Computed values

With r2SCAN+D4, we obtain for CuGaAlF7 in Cc a calculated band gap of 1.87 eV.
With r2SCAN+rVV10, we obtain for tetragonal Na4AgAu in P4/mcc, No. 124 a net magnetic moment μ of 0.00 Bohr magnetons per atom.
With DFT-PBEsol, we obtain for hexagonal TiTaN2 in P6_3/mmc, No. 194 a net magnetic moment μ of 0.00 Bohr magnetons per atom.
When GaS (P63/mmc) is measured, the thermal conductivity is 10 W/(m K) (single crystal, in the basal plane, 295 K, steady-state heat flow). Calculations on orthorhombic GaS in Pnnm, No. 58 (temperature: 300) with DFT-HSE06 yield a largest principal value of the lattice thermal conductivity tensor at 300 K (HSE06, phonon BTE) of 13.24 W m-1 K-1, an orientation-averaged phonon thermal conductivity at 300 K excluding phonon-isotope scattering (BTE with the HSE06 hybrid functional) of 11.00 W m-1 K-1, a relative weight of the four-phonon channel in the scattering of phonons that carry heat, from HSE06-based Boltzmann transport at 300 K of 6.8 %, a phonon mean free path at 50% cumulative lattice thermal conductivity at 300 K (BTE, HSE06) of 111.7 nm, a κL along a at 300 K (HSE06, BTE) of 6.59 W m-1 K-1 and a phononic thermal conductivity κph parallel to the crystallographic b axis at 300 K from the BTE at the HSE06 level of 12.86 W m-1 K-1.
Calculations on rhombohedral MgZrO3 in R3c, No. 161 with DFT-r2SCAN yield a density of 4.73 g/cm^3, an energy relative to competing phases of 48 meV atom⁻¹ and a cohesive energy of 6.57 eV atom⁻¹.
Calculations on tetragonal Li2Ti3Pt2AuIn3 in I-4m2, No. 119 (start: r²SCAN) with GW (G0W0 from r2SCAN) yield a calculated band gap of 0.84 eV.
With DFT-r2SCAN, we obtain for monoclinic MgZr2N3 in C2/m, No. 12 a ΔHf of -1.71 eV atom⁻¹.
When SiS2 (Ibam) is measured, the formation enthalpy is -250.6 kJ/mol (298 K). With DFT-r2SCAN, we obtain for tetragonal SiS2 in P4/nmm, No. 129 a ΔHf of -0.74 eV atom⁻¹.
Calculations on cubic CaCu4Au in F-43m, No. 216 with DFT-r2SCAN yield a width of the spectral range with hyperbolic behavior of 0.00 eV, a CIELAB chroma of 5, a L* of 80, a CIELAB a* of 4, a CIELAB b* of 2 and a minimum plasma energy over polarizations of 5.28 eV.
With DFT-r2SCAN, we obtain for monoclinic Na2InGaGe4 in Cc, No. 9 a density of 4.84 g/cm^3, an energy relative to competing phases of 15 meV atom⁻¹ and a cohesive energy of 3.03 eV atom⁻¹.
With DFT-r2SCAN, we obtain for ZrTi in P-6m2 a ΔHf of 0.05 eV atom⁻¹.
With DFT-HSE06, we obtain for orthorhombic ZnGaNOF6 in Pnma, No. 62 a calculated smallest direct band-gap energy Eg,dir of 4.26 eV.
Calculations on ScZrNi in Fmmm with DFT-r2SCAN yield an incompressibility of 101 GPa.
Calculations on trigonal Ge2Bi2Po3Te2 in P-3m1, No. 164 with HSE06 with spin-orbit coupling yield a calculated band gap of 0.00 eV.
With rev-vdW-DF2, we obtain for rhombohedral CuZnSeBr in R3m, No. 160 a calculated band gap of 0.68 eV.
Calculations on PdGeS in P213 (start: r²SCAN, carriers: electrons) with G0W0 from r2SCAN, with spin-orbit coupling where it matters, averaged at 300 K, over all directions yield an average electron effective mass (G0W0) of 1.66 m_e.
With r2SCAN+U with the gap of HSE06, with independent particles, we obtain for monoclinic Ni4TaNb3Sb4O24 in P2, No. 3 (gap: HSE06, wavelength: 193, period: 100, width: 30, height: 170) a real part of the film's complex refractive index at 193 nm of 2.20 and a film extinction coefficient at 193 nm of 1.15.
Calculations on orthorhombic SnGeS2 in Pmc2_1, No. 26 with r2SCAN+rVV10 yield a shear modulus of 24 GPa and a modulus of elasticity of 58 GPa.
Calculations on trigonal InZrI3 in P-31m, No. 162 with DD-r2SCANH with spin-orbit coupling yield a calculated band gap of 1.53 eV.
With r2SCAN+rVV10, we obtain for rhombohedral KB4N4 in R3m, No. 160 a minimum plasma energy over polarizations of 1.50 eV, a principal plasma energy ratio ħω_p,mid/ħω_p,max of 1, an α_sol (flat surface) of 59 %, a luminous transmittance in daylight (10 nm film) of 91 %, a localized surface plasmon resonance quality factor −ε1/ε2 at 1550 nm of 5.14 and an optical reflectivity at a wavelength of 1550 nm of 63 %.
With DFT-r2SCAN, we obtain for tetragonal Ru4AlGe3 in P4/mmm, No. 123 a volume per atom of 13.5 Å³ per atom.
With r2SCAN+rVV10, we obtain for triclinic Bi2OF4 in P-1, No. 2 a density of 8.83 g/cm^3 and a cohesive energy of 4.00 eV atom⁻¹.
Calculations on K2GaAlSn4 in Cc (temperature: 600, bands: hse06, carriers: holes, doping: 19) with r2SCAN's bands fitted to HSE06's (with spin-orbit coupling) yield an input bandgap (HSE06+SOC) of 0.62 eV.
Calculations on the (100) surface of AgCu2VSe4 in P-42m with DFT-r2SCAN yield a surface energy γ of 0.45 J/m^2.